Within rVV10, Nb2VReS8 [Imm2] is found to have an enthalpy of formation of -1.0 eV atom⁻¹.
the Y-Ga compound Y3Ga7 [Cmmm] was studied in PBEsol, where its enthalpy of formation equals -0.6 eV atom⁻¹.
the Pt-Cu-Al compound PtCu2Al3 [P-3m1] was studied in optB86b-vdW, where its enthalpy of formation equals -0.5 eV atom⁻¹.
the Mn-Rh-In compound MnRh2In4 [P4/mmm] was studied in r2SCAN, where its enthalpy of formation equals -0.4 eV atom⁻¹.
Within MACE-MPA-0 (machine-learned potential), the calcium titanium bismuth oxide Ca2TiBiO6 [R3] is found to have an enthalpy of formation of -2.6 eV atom⁻¹.
BaPbTeO6 [P312] was studied in PBEsol, where its enthalpy of formation equals -1.6 eV atom⁻¹.
Heusler Ni2VAl was studied in vdW-DF-cx (remark: doubtful: it includes the strain energy of another functional's geometry), where its enthalpy of formation equals -0.4 eV atom⁻¹.
ordered Ge0.5Sn0.5ZrC [I-4m2] was studied in LDA (remark: doubtful: it includes the strain energy of another functional's geometry), where its enthalpy of formation equals 0.4 eV atom⁻¹.
the Cu-Sn compound Cu5Sn [R32] was studied in PBEsol, where its enthalpy of formation equals 0.0 eV atom⁻¹.
Within r2SCAN+rVV10, NaLa2O3H [Immm] (remark: doubtful: it includes the strain energy of another functional's geometry) is found to have an enthalpy of formation of -2.6 eV atom⁻¹.
Within PBEsol, the cadmium vanadium fluoride CdVF6 [Fm-3m] (spins ferromagnetic) is found to have an enthalpy of formation of -2.6 eV atom⁻¹.
Within r2SCAN, HfScIr2 [P42/mmc] is found to have an enthalpy of formation of -1.1 eV atom⁻¹.
ordered Ba0.75Ca0.25S [P4/mmm] was studied in r2SCAN, where its enthalpy of formation equals -2.4 eV atom⁻¹.
Within LAK, KFeO3 [Pm-3m] is found to have an enthalpy of formation of -1.4 eV atom⁻¹.
Within PET-OMAD-S (machine-learned potential), BaTiP2 [Cmcm] is found to have an enthalpy of formation of -1.0 eV atom⁻¹.
Measurements on Co2MnGa (Fm-3m) find a formation enthalpy of -120 kJ/mol, or -0.312 eV/atom (powder, 298 K, high-temperature direct synthesis calorimetry). Within RPA@PBEsol, the Co-Mn-Ga compound Co2MnGa [P4/mmm] (started as P4/mmm (form 1)) (remark: doubtful: it includes the strain energy of another functional's geometry) is found to have an enthalpy of formation of -0.2 eV atom⁻¹.